DFT-r2SCAN run on La2InH2 (I4/mmm) finished: net spin moment = 0.00 μ_B/atom
DFT-HSE06 run on LuAg₁₆Ga₇B₈Se₃₂ (I4̄) finished: net spin moment = 0.00 μ_B/atom
DFT-r2SCAN run on Nb₂NiSi₂ (niobium nickel silicide) (Immm), (011) surface, NSP calculation finished: surface energy = 2.50 J m-2
DFT-r2SCAN run on intermetallic ZrGa (Cmcm) finished: bulk modulus B_0 = 122 GPa
rev-vdW-DF2 run on Ga2Sb2Te5 (C2/m) finished: net spin moment = 0.00 μ_B/atom
BEEF-vdW, on RPBE's structures run on (112)-oriented intermetallic Fe₂CoAl surface (Immm) finished: E_ads(O) from BEEF-vdW = -0.80 eV, E_ads(C) from BEEF-vdW = 1.44 eV, E_ads(C) − E_ads(O) (BEEF-vdW) = 2.24 eV
DFT-r2SCAN run on MgHf₃N (magnesium hafnium nitride) (Cmcm), neutral N vacancy (V_N) finished: ΔM_tot per vacancy = 0.00 μB
DFT-HSE06 run on In₂AlP₃ (indium aluminum phosphide) (Cc), carriers: holes finished: m_h* in the lightest direction (HSE06) = 0.57 m₀, m_h* in the heaviest direction (HSE06) = 0.64 m₀, assured hole density-of-states effective mass (HSE06) = 0.88 m₀, N_v*K* for holes (HSE06) = 1.7, assured HSE06 complexity factor for holes = 1.7, minimum same-k energy spacing between the topmost valence band and the next near the valence band maximum in HSE06 = 0.02 eV
DFT-r2SCAN run on intermetallic Nb₈Fe (Fmmm) finished: volume = 17.3 Å³/atom
DFT-HSE06 run on InWO₄ (indium tungsten oxide) (Cmmm) finished: volume = 12.0 Å³/atom
r2SCAN+rVV10 run on HfO₂ (hafnium oxide) (P4₂/nmc) finished: volume = 11.0 Å³/atom [lab value: HfO2 (P21/c): volume = 11.53 Å³/atom (diffraction)]
r2SCAN+rVV10 run on CaMgO₂ (calcium magnesium oxide) (R3̄m) finished: volume = 11.4 Å³/atom
DFT-r2SCAN run on Ca₂CdSbP (Cmc2₁) finished: shear modulus μ = 31 GPa, elastic modulus = 76 GPa
DFT-r2SCAN run on Hf₂TiN₂ (hafnium titanium nitride) (Immm) finished: formation energy = -1.52 eV/atom
DFT-r2SCAN run on TiNiP2 (Pnma) finished: bulk modulus B_0 = 154 GPa
DFT-PBEsol run on (103)-oriented intermetallic BaZnBi₂ surface (I4/mmm) finished: surface energy = 0.49 J m-2
the study of a defect (r2SCAN, against HSE06's band edges, with one trapped carrier's self-interaction removed) run on CdBe₂Se₃ (cadmium beryllium selenide) (Fdd2), substitutional Bi impurity at the Se site (Bi_Se) finished: defect formation energy at mid-gap under the most favorable growth conditions = 1.87 eV, ΔH_f of the defect at E_F = E_VBM + E_g/2 on its energetically preferred site, in its most favorable growth limit = 1.84 eV
HSE06+D3 run on AgZn₂AlTe₄ (silver zinc aluminum telluride) (I4̄2m) finished: formation energy = -0.45 eV/atom
RPBE run on Ti4GeN3 (P63/mmc), (10-10) surface finished: DFT-RPBE adsorption energy E_ads of H = 0.08 eV, DFT-RPBE adsorption energy E_ads of N = -0.58 eV, hydrogen adsorption energy minus nitrogen adsorption energy calculated with the RPBE functional = 0.662 eV
DFT-r2SCAN run on Rh₂ZnB (rhodium zinc boride) (Cmcm) finished: shear modulus μ = 91 GPa, elastic modulus = 241 GPa
r2SCAN+D4 run on Y₂N (yttrium nitride) (P3̄m1), NSP calculation finished: density = 5.03 g cm⁻³, total density of states (TDOS) at E_F = 1.041 per eV per atom
r2SCAN+rVV10 run on SrCa₂CdO₄ (strontium calcium cadmium oxide) (Cmmm) finished: net spin moment = 0.00 μ_B/atom
r2SCAN+rVV10 run on Ti2VIn (Cmcm) finished: Wulff-averaged surface energy = 1.95 J m-2, proportion of the equilibrium particle surface occupied by the dominant facet type = 25 %, Wulff shape flatness = 1, equilibrium crystal shape (ECS) elongation = 1.07, sphericity of the Wulff shape = 0.95, energy of formation for a particle 5 nanometres in size = 0.094 eV/atom
r2SCAN+rVV10 run on La5Ge4 (Pnma) finished: density = 6.37 g cm⁻³, energy above the lowest-energy combination of other phases = 13 meV/atom, cohesive energy per atom = 5.12 eV/atom, total density of states (TDOS) at E_F = 0.31 per eV per atom
DFT-HSE06 run on Cr₁₅Ta₁₆TeO₈₈ (R3m) finished: theoretical electronic band gap E_g with SOC included = 3.10 eV
DFT-r2SCAN run on Hf₁₆O₃₁(CO) (P1), NSP calculation finished: formation energy = -3.58 eV/atom
DFT-r2SCAN run on MgTeO₄ (P2/c) finished: net spin moment = 0.00 μ_B/atom
G0W0 with spin-orbit coupling run on Ca₅Sb₂Te₂ (Cmce) finished: theoretical energy band gap = 1.53 eV
DFT-HSE06 run on SrZn₂O₃ (strontium zinc oxide) (Pmn2₁) finished: volume = 13.9 Å³/atom
DFT-r2SCAN run on Dy₂HfO₅ (dysprosium hafnium oxide) (P1̄) finished: density = 9.01 g cm⁻³, energy above the lowest-energy combination of other phases = 14 meV/atom
r2SCAN+D4 run on Hf₃S₂ (hafnium sulfide) (I4/mmm) finished: volume = 18.6 Å³/atom
RPBE run on Ni₇Zn₆Ge₂ (nickel zinc germanide) (Fd3̄m), (110) surface (remark: on the Ni3Zn3Ge side of (110), O next to Zn, H to Ni) finished: DFT-RPBE H₂O dissociation barrier starting from the gas-phase molecule = 0.68 eV, DFT-RPBE H₂O dissociation barrier relative to the adsorbed molecule = 0.85 eV, RPBE transition-state energy for H₂O dissociation = 0.68 eV